DFT results

At the MS-PBEl level, Mg2Cd4SeSTe4 (space group Cm) shows a volume of 32.0 Å³/atom. According to HISS, cubic CdSc3N (space group Pm-3m, no. 221) has a volume of 17.6 Å³/atom. At the r2SCAN+D3(BJ)-ATM+SOC level, monoclinic Sb2Se3 (space group C2/m, no. 12) shows a volume of 27.3 Å³/atom. Measurements on Sb2Se3 (Pnma) find a volume of 26.92 Å³/atom (diffraction). According to DFT-PBEsol, tetragonal ZrZnAl2 (space group P4/mmm, no. 123) has a volume of 16.5 Å³/atom. At the DFT-PBEsol level, tetragonal CuO (space group P42/mmc, no. 131) shows a volume of 10.7 Å³/atom. Experiment gives CuO (C2/c) a volume of 10.13 Å³/atom (diffraction). According to GFN1-xTB (tight binding), Ga4P2AsSb (space group I-42m) has a volume of 24.3 Å³/atom. At the AM05 level, tetragonal Ba2Sr2P2O (space group I4/mmm, no. 139) shows a volume of 27.9 Å³/atom. According to DFT (r2SCAN), Sn2Sb2Te2Se3 (space group Cm) has a volume of 30.7 Å³/atom. According to DFT-PBEsol, rhombohedral Na4HgSb2 (space group R-3m, no. 166) has a volume of 33.3 Å³/atom. At the WC level, rhombohedral K4BeBi2 (space group R-3m, no. 166) shows a volume of 41.1 Å³/atom. According to TM, trigonal Cs2ScLuS4 (space group P-3m1, no. 164) has a volume of 26.2 Å³/atom. At the TM level, trigonal AlBP2 (space group P3m1, no. 156) (at a pressure of 6 GPa) shows a volume of 14.9 Å³/atom.